DFT results

[vdW-DF2] Ga4Sb3Bi in P1, ordered, space group Cm, 42% unlike pairs: energy difference ΔE with respect to the Pm ordered configuration = 0.546 meV per atom
[AM05] K2Hg3Ge2S8 in C2: theoretical bandgap = 1.56 eV; vs measured: band gap 2.7 eV
[DFT (PBEsol)] LaFeO3 in Imma: DOS within ~0.4 eV of EF = 0.489 states/eV per atom, spin polarization near EF = -62.59 %, max. atomic spin moment ms = 2.558 Bohr magnetons; vs measured: LaFeO3 (Pnma): ordered moment 4.6 μB (for Fe)
[DFT (r2SCAN)] WVSi4 in I41/amd: ΔHf = -0.36 eV per atom
[DFT (PBEsol)] Hf3TiAlSi3 in Pm: theoretical bandgap = 0.00 eV
[AM05] wurtzite InP (remark: without LO-TO splitting): maximum zone-center phonon frequency (no LO-TO splitting) = 325 cm-1; vs measured: InP (zinc blende (B3), F-43m): highest zone-centre phonon 306.9 cm⁻¹ (confocal micro-Raman)
[DFT-LDA] ordered In0.5Ga0.5P in P3m1, ordered, space group P3m1, 12% unlike pairs: ΔHf = -0.27 eV per atom
[DFT (PBEsol)] ordered Cd0.75Mg0.25Se in Cmmm: mean atomic volume = 21.9 Å3/atom
[GFN1-xTB (tight binding)] Mo3ReS8 in Pmm2, (010) in-plane biaxial strain of -3% (remark: doubtful: it relaxed to a cell whose proportions differ from the given one's by over 8%): DOS within ~0.4 eV of EF = 0.253 states/eV per atom, E(ε) − E(0) = 18.70 meV per atom, mean in-plane stress σ∥ (positive = tensile) = -5.771 GPa
[DFT (PBEsol)] VNbN2 in P4/mmm: theoretical bandgap = 0.00 eV
[DFT (PBEsol)] VTaO2Se2 in Cmmm: mean atomic volume = 15.4 Å3/atom
[PET-OMat-S (machine-learned potential)] AlSb in F-43m: ΔHf = -0.15 eV per atom; vs measured: formation enthalpy -50.2 kJ/mol (zincblende, 300 K)